Computed values

Q: What does PBEsol give for Mg6S4TeSe (space group P3)?
A: The bulk elastic modulus is 51 GPa.

Q: What does HSE06@PBE give for an ultrathin sheet of In2AlGa3Se4S2 (remark: doubtful)?
A: The electron affinity is 3.6 eV.

Q: What does r2SCAN give for a vanadium-on-titanium substitution in HfZrTi2Si8 (space group Cm) (1 of 4 replaced)?
A: The ΔE_sub is 1.1 eV.

Q: What does PBEsol give for the (101) surface of WMoSi4 (space group P4/mmm) (8.9 Å film)?
A: The electron work function is 5.0 eV.

Task: estimate the PBEsol result for the Si3CGe2 (1 0 0) surface (space group I-4m2) (thickness t = 7.2 Å).
Answer: electron work function 4.7 eV

Task: estimate the PBE+D3 result for a (111)-oriented film of CaCl2 (thickness t ≈ 8 Å).
Answer: electron affinity 2.1 eV

Q: What does PET-OMAD-S (machine-learned potential) give for the ordered Hf0.5Ti0.5O2 (1 0 0) surface (space group I-4m2) (thickness t = 5.8 Å)?
A: The surface energy per unit area is 0.9 J/m².

Q: What does r2SCAN give for Mn2NiAuSb2 (space group R3m)?
A: The average DOS within approximately ±0.4 eV of the Fermi level is 0.194 states/eV per atom, the spin polarization near E_F is 67.31 % and the largest single-site spin moment (m_max) is 4.077 μ_B.

Task: estimate the PBEsol result for a germanium-on-arsenic substitution in Ag3AsO4 (space group P-43n) (1 of 4 replaced) (remark: doubtful: it includes the strain energy of another functional's geometry).
Answer: ΔE_sub -0.9 eV

Task: estimate the PET-MAD-S 1.6 (machine-learned potential) result for GaAlSbAs (space group I212121).
Answer: bulk elastic modulus 58 GPa

Q: What does PBE give for the (10-10) surface of B6N3As2P (space group P31m) (4.5 Å film)?
A: The electron work function is 5.3 eV.

Task: estimate the r2SCAN result for the tetragonal AgInSe2 (1 1 0) surface (thickness t = 8.6 Å).
Answer: calculated E_g 1.4 eV
In experiments on bulk AgInSe2 (chalcopyrite, I-42d), the band gap is 1.23 eV (200 K, optical absorption).